{"compound": "rock-salt ZrN", "space_group": "Fm-3m", "method": "AM05", "bulk modulus [GPa]": 269, "experimental value": "bulk modulus = 216 GPa (single crystal, from measured single-crystal elastic constants)"}
{"compound": "ordered GaP0.875Sb0.125", "space_group": "Cm, No. 8", "method": "DFT (PBE)", "energy of formation [eV per atom]": -0.34}
{"compound": "Ge2Si", "space_group": "C2/m, No. 12", "system": "biaxially strained by +1% in the (010) plane, cell otherwise fixed", "method": "HSE06@PBE", "calculated band gap [eV]": 0.84}
{"compound": "NiAs-type MoN", "space_group": "P63/mmc", "system": "+1.5% biaxial strain in the (0001) plane", "method": "SevenNet-0 (machine-learned potential)", "volume [Å³ per atom]": 10.4, "experimental value": "unstrained MoN (P63mc): volume = 10.01 Å³/atom (diffraction)"}
{"compound": "ordered Ga2.5Al0.5NP2", "space_group": "Cm, No. 8", "system": "-1% uniaxial strain parallel to [010]", "method": "DFT (PBEsol)", "remark": "doubtful: the gap is so narrow that the bands may be inverted", "hole mass (harmonic mean over directions) [m_e]": 0.250}
{"compound": "ordered K0.5Na0.5NbO3", "space_group": "R3, No. 146", "method": "WC", "remark": "doubtful: it includes the strain energy of another functional's geometry", "energy of formation [eV per atom]": -2.60}
{"compound": "B2 MnPd", "space_group": "Pm-3m", "method": "r2SCAN meta-GGA", "remark": "not the ground state", "density of states within about 0.2 eV of the Fermi level [states/eV per atom]": 0.508, "spin polarisation near the Fermi level [%]": -46.08, "largest spin moment on one atom [μB]": 4.142, "experimental value": "MnPd (P4/mmm): ordered moment = 4.4 μB (for Mn, neutron diffraction)"}
{"compound": "B2 PdMg", "method": "r2SCAN meta-GGA", "density of states within about 0.2 eV of the Fermi level [states/eV per atom]": 0.409}
{"compound": "lead titanium oxide (PbTiO3)", "space_group": "Pm-3m, No. 221", "system": "at the lattice parameters of PbZrO3", "method": "DFT (PBE)", "bulk modulus [GPa]": 80, "experimental value": "unstrained PbTiO3 (P4mm): bulk modulus = 81.56 GPa"}
{"compound": "Li2BiAsO6", "space_group": "R3, No. 146", "method": "DFT (PBEsol)", "remark": "doubtful", "hole mass (harmonic mean over directions) [m_e]": 3.247}
{"compound": "SnSi7", "space_group": "Pm", "system": "+1.5% biaxial strain in the (100) plane", "method": "DFT (PBE)", "longest distance from Si to its first shell of neighbours [Å]": 2.599, "strain normal to the (100) plane [%]": -0.457}
{"compound": "ordered W0.5Mo0.5S2", "space_group": "P-6m2, No. 187", "system": "uniaxial ε_[0001] = +1.5%, ε_⊥ = 0", "method": "GW (G₀W₀@LDA)", "calculated band gap [eV]": 1.43, "experimental value": "unstrained W0.5Mo0.5S2 (alloy, P63/mmc): band gap = 1.4 eV (photoluminescence at ambient conditions)"}
{"compound": "ordered Cd0.75Zn0.25S0.75Se0.25", "space_group": "P3m1, No. 156", "method": "DFT (PBE)", "mean electron mass [electron masses]": 0.11}
{"compound": "Fe7W", "space_group": "Im-3m, No. 229", "system": "+0.75% shear deformation between [110] and [001]", "method": "DFT (PBEsol)", "density of states within about 0.2 eV of the Fermi level [states/eV per atom]": 0.599, "spin polarisation near the Fermi level [%]": 6.59, "largest spin moment on one atom [μB]": 2.410, "energy relative to the unstrained cell [meV/atom]": 0.308, "shear stress [GPa]": 1.103}
{"compound": "tetragonal WO3", "space_group": "P4/ncc", "method": "HSE06@PBE", "calculated band gap [eV]": 2.20, "experimental value": "WO3 (phase not stated): band gap = 2.8 eV (indirect, approximate)"}
{"compound": "zinc blende Si0.5Ge0.5", "system": "biaxially strained by +0.75% in the (001) plane", "method": "DFT (PBEsol)", "volume [Å³ per atom]": 21.7}